Simulation summary

* M-NbO4Y: r²SCAN volumetric mass density 5.527 g/cm³, nearest-neighbor distance averaged over all atoms 1.953 angstrom, lattice constant a 7.080 angstrom, unit-cell parameter b 10.98 angstrom, cell length c 5.092 angstrom, β angle of the conventional unit cell 131.7 deg; vs expt.: density 5.57 g/cm³ (β-fergusonite, calculated from cell), a = 7.645, b = 10.999, c = 5.317 Å (structure refinement by Weitzel & Schröcke, on the paper's own axes)
* Al3NPSb (Cm): HSEsol calculated electronic band gap 0.00 eV
* F6Li2Te (P-31m): LDA direction-averaged hole mass m_h (harmonic mean) 1.335 m0
* KNbO3 (R-3): PET-OMat-S (machine-learned potential) lattice thermal conductivity (κ_xx + κ_yy + κ_zz)/3 at 300 K 3.227 W/mK, κ_ph(300 K) perpendicular to the c axis 3.938 W/mK, κ_ph ∥ c at 300 K 1.804 W/mK, mean κ_lat of the monoisotopic crystal at T = 300 K 3.232 W/mK; vs expt.: KNbO3 (orthorhombic, Amm2): thermal conductivity 4 W/(m K)